HfZr3Si4 in Pm | DFT-PBE | ΔE_f -0.92 eV/atom
rhombohedral BaTiO3 in R3m | RPBE | ΔE_f -2.94 eV/atom [measured: BaTiO3 (P4mm): formation enthalpy = -1660 kJ/mol (298 K, Barin's thermochemical tables)]
Hf3Pd2Si3 in Cmcm, No. 63 | SevenNet-0 (machine-learned potential) | ΔE_f -0.88 eV/atom
LiSr2LaTi4O12 in I4/mmm, No. 139 | DFT (LDA) | ΔE_f -3.50 eV/atom
Eu2Au2Al in P4/mbm, No. 127 | PBE+U | ΔE_f -0.57 eV/atom
Hf2ZrNbO8 in P2, No. 3 | MACE-MPA-0 (machine-learned potential) | ΔE_f -3.37 eV/atom
CdZnO2 in Pmc21, No. 26 | r2SCAN+rVV10 (remark: doubtful: it includes the strain energy of another functional's geometry) | ΔE_f -1.44 eV/atom
CsKMnF4 in P4/mmm, No. 123 | PBE+U | ΔE_f -2.99 eV/atom
Hf2ZrO6 in Immm, No. 71 | SevenNet-l3i5+D3(BJ) (machine-learned potential) | ΔE_f -3.49 eV/atom
LaGaO3 (lanthanum gallate) in Imma, No. 74 | MACE-MPA-0+D3(BJ) (machine-learned potential) | ΔE_f -2.95 eV/atom
In2GaPAs2 in Cm | MACE-MPA-0 (machine-learned potential) | ΔE_f -0.28 eV/atom
Pd4Se3S5 in R3, No. 146 | PET-OMat-S (machine-learned potential) | ΔE_f -0.23 eV/atom